Simulation summary

Within DFT (r2SCAN), Cu2PtPdO4 (P2/m) is found to have a cell length a of 5.058 angstrom, a b-axis length of 2.928 angstrom, a unit cell dimension c of 6.222 angstrom, a density ρ of 9.225 g/cm^3, an average nearest-neighbor distance of 1.950 angstrom and a cell angle beta (conventional cell) of 105.8 °.
Pt2HfSe5Te (P3m1) ((0001) biaxial strain, ε = -0.75%) was studied in r2SCAN+rVV10, where its cell length a equals 3.730 angstrom, its unit cell dimension c equals 17.38 angstrom, its density ρ equals 8.650 g/cm^3, its average nearest-neighbor distance equals 2.581 angstrom, its smallest first-neighbour distance of hafnium equals 2.642 angstrom and its maximum distance from Hf to its first-shell neighbors equals 2.861 angstrom.
VTe (vanadium monotelluride) (Cmcm) was studied in DFT (PBEsol), where its cell length a equals 4.206 angstrom, its b-axis length equals 7.225 angstrom, its unit cell dimension c equals 5.452 angstrom, its density ρ equals 7.158 g/cm^3, its average nearest-neighbor distance equals 2.750 angstrom and its smallest first-neighbour distance of vanadium equals 2.726 angstrom.
Within DFT (r2SCAN), NiTi3S6 (R-3) is found to have a cell length a of 5.884 angstrom, a unit cell dimension c of 16.93 angstrom, a density ρ of 3.874 g/cm^3, an average nearest-neighbor distance of 2.388 angstrom, a smallest first-neighbour distance of nickel of 2.376 angstrom and a maximum distance from Ni to its first-shell neighbors of 2.376 angstrom. Measurements on it find a = 5.88, c = 16.98 Å (diffraction).
C6H4BCl3N2Se (C2/m) was studied in r2SCAN+D3(BJ), where its cell length a equals 15.19 angstrom, its b-axis length equals 7.211 angstrom, its unit cell dimension c equals 9.994 angstrom, its density ρ equals 2.068 g/cm^3, its average nearest-neighbor distance equals 1.345 angstrom and its cell angle beta (conventional cell) equals 118.3 °. In the lab, it shows a = 15.302, b = 7.259, c = 10.037 Å (single crystal, single-crystal X-ray diffraction, on the paper's own axes).
Within DFT (r2SCAN), W2Co2NiRh (C2) (-0.8% biaxial strain in the (001) plane) is found to have a cell length a of 4.447 angstrom, a b-axis length of 7.860 angstrom, a unit cell dimension c of 4.499 angstrom, a density ρ of 14.31 g/cm^3, an average nearest-neighbor distance of 2.558 angstrom and a smallest first-neighbour distance of cobalt of 2.545 angstrom.
hexagonal iron monogermanide (P6/mmm) (+3% [0001] uniaxial strain) was studied in DFT (r2SCAN), where its cell length a equals 4.969 angstrom, its unit cell dimension c equals 4.235 angstrom, its density ρ equals 7.067 g/cm^3, its average nearest-neighbor distance equals 2.509 angstrom, its smallest first-neighbour distance of iron equals 2.485 angstrom and its maximum distance from Fe to its first-shell neighbors equals 2.558 angstrom. Experimentally, FeGe (hexagonal B35 (CoSn-type) kagome, undistorted 1x1x1, P6/mmm) has a = 4.995, c = 4.053 Å (single crystal, 300 K, single-crystal X-ray diffraction).
Within DFT (r2SCAN), Cu3Sr2O5 (Cmmm) (-0.8% [100] uniaxial strain) is found to have a cell length a of 3.884 angstrom, a b-axis length of 19.42 angstrom, a unit cell dimension c of 3.476 angstrom, a density ρ of 5.649 g/cm^3, an average nearest-neighbor distance of 2.045 angstrom and a smallest first-neighbour distance of copper of 1.891 angstrom. As measured, Cu3Sr2O5 (Cmmm) has a = 3.929 Å (290 K, powder X-ray diffraction, on the paper's own axes).
2H-niobium(IV) sulfide (P63/mmc) (-0.75% [1-100] uniaxial strain) was studied in r2SCAN+D3(BJ), where its cell length a equals 3.314 angstrom, its unit cell dimension c equals 11.94 angstrom, its density ρ equals 4.567 g/cm^3, its average nearest-neighbor distance equals 2.465 angstrom, its smallest first-neighbour distance of sulfur equals 2.465 angstrom and its maximum distance from S to its first-shell neighbors equals 2.470 angstrom. In the lab, unstrained NbS2 (P63/mmc) shows a = 3.32, c = 11.97 Å (powder X-ray diffraction). In the lab, unstrained NbS2 (hexagonal, P63/mmc) shows a density of 4.41 g/cm³.
Within DFT (PBEsol), Ni2PdCu3Fe6 (P4/mmm) ((001) biaxial strain, ε = -2.25%) is found to have a cell length a of 2.471 angstrom, a unit cell dimension c of 22.14 angstrom, a density ρ of 9.205 g/cm^3, an average nearest-neighbor distance of 2.471 angstrom, a smallest first-neighbour distance of nickel of 2.471 angstrom and a maximum distance from Ni to its first-shell neighbors of 2.479 angstrom.
Within DFT (r2SCAN), Al4Nb2Lu (I4/mmm) is found to have a cell length a of 6.826 angstrom, a unit cell dimension c of 5.451 angstrom, a density ρ of 6.128 g/cm^3, an average nearest-neighbor distance of 2.719 angstrom, a smallest first-neighbour distance of lutetium of 2.947 angstrom and a maximum distance from Lu to its first-shell neighbors of 3.675 angstrom.
Within hybrid DFT (HSE06), HfPb4Ba2O8 (I4/mmm) (at 3 GPa) is found to have a cell length a of 7.276 angstrom, a unit cell dimension c of 10.34 angstrom, a density ρ of 8.551 g/cm^3, an average nearest-neighbor distance of 2.357 angstrom, a smallest first-neighbour distance of oxygen of 2.095 angstrom and a maximum distance from O to its first-shell neighbors of 2.586 angstrom.
Within hybrid DFT (HSE06), γ-tellurium(IV) oxide (remark: doubtful: two programs disagree under PBEsol) is found to have a cell length a of 4.487 angstrom. In the lab, it shows a = 4.351, b = 4.898, c = 8.576 Å (diffraction, on the paper's own axes).
Within DFT (PBEsol), FeBa2O5 (I4mm) (parallel spin alignment) is found to have a cell length a of 5.864 angstrom, a unit cell dimension c of 7.340 angstrom, a density ρ of 5.401 g/cm^3 and an average nearest-neighbor distance of 1.981 angstrom.
Nb2TaHfS8 (C2/m) ((100) biaxial strain, ε = +3%) was studied in r2SCAN+D3(BJ), where its cell length a equals 13.09 angstrom, its b-axis length equals 3.533 angstrom, its unit cell dimension c equals 12.24 angstrom, its density ρ equals 5.305 g/cm^3, its average nearest-neighbor distance equals 2.484 angstrom and its smallest first-neighbour distance of sulfur equals 2.434 angstrom.
Within DFT (r2SCAN), PtLaCd2 (Cmcm) is found to have a cell length a of 4.304 angstrom, a b-axis length of 10.11 angstrom, a unit cell dimension c of 8.580 angstrom, a density ρ of 9.941 g/cm^3 and an average nearest-neighbor distance of 2.883 angstrom.
In2La6N (Fm-3m) was studied in DFT (PBEsol), where its cell length a equals 10.09 angstrom, its density ρ equals 6.957 g/cm^3 and its average nearest-neighbor distance equals 2.715 angstrom.
Within r2SCAN+rVV10, MoBr4 (molybdenum(IV) bromide) (C2/m) (+0.8% [001] uniaxial strain) is found to have a cell length a of 12.20 angstrom, a b-axis length of 6.928 angstrom, a unit cell dimension c of 8.675 angstrom, a density ρ of 5.069 g/cm^3, an average nearest-neighbor distance of 2.506 angstrom and a smallest first-neighbour distance of bromine of 2.459 angstrom.
Within DFT (PBEsol), Ti2N2O (Cmc21) is found to have a cell length a of 10.03 angstrom, a b-axis length of 5.981 angstrom, a unit cell dimension c of 5.427 angstrom, a density ρ of 2.853 g/cm^3 and an average nearest-neighbor distance of 1.843 angstrom.
zeta phase Zn13Fe ((001) biaxial strain, ε = +1.2%) was studied in DFT (r2SCAN), where its cell length a equals 10.73 angstrom, its b-axis length equals 7.575 angstrom, its unit cell dimension c equals 4.955 angstrom, its density ρ equals 7.609 g/cm^3, its average nearest-neighbor distance equals 2.532 angstrom and its smallest first-neighbour distance of zinc equals 2.478 angstrom. Experimentally, Zn13Fe (C2/m) has a = 10.862, b = 7.608, c = 5.061 Å (X-ray diffraction, on the paper's own axes). Experimentally, unstrained Zn13Fe (monoclinic, C2/m) has a density of 7.18 g/cm³.
Within r2SCAN+D3(BJ), TaTi2S2Se4 (P3m1) is found to have a cell length a of 3.415 angstrom, a unit cell dimension c of 19.39 angstrom, a density ρ of 5.568 g/cm^3 and an average nearest-neighbor distance of 2.530 angstrom.
Pd2HfSe6 (C2/m) ((010) biaxial strain, ε = +2%) was studied in r2SCAN+rVV10, where its cell length a equals 12.47 angstrom, its b-axis length equals 3.686 angstrom, its unit cell dimension c equals 10.55 angstrom, its density ρ equals 6.657 g/cm^3, its average nearest-neighbor distance equals 2.538 angstrom and its smallest first-neighbour distance of palladium equals 2.489 angstrom.
Al6NiCu3Co2 (Pm) (+3% [001] uniaxial strain) was studied in DFT (r2SCAN), where its cell length a equals 6.547 angstrom, its b-axis length equals 2.809 angstrom, its unit cell dimension c equals 8.478 angstrom, its density ρ equals 5.953 g/cm^3, its average nearest-neighbor distance equals 2.474 angstrom and its smallest first-neighbour distance of cobalt equals 2.422 angstrom.
CdAg2SiSe3Te (Cm) (at 0.5 GPa) was studied in hybrid DFT (HSE06), where its cell length a equals 8.477 angstrom, its b-axis length equals 8.314 angstrom, its unit cell dimension c equals 7.396 angstrom, its density ρ equals 5.546 g/cm^3, its average nearest-neighbor distance equals 2.453 angstrom and its smallest first-neighbour distance of tellurium equals 2.512 angstrom.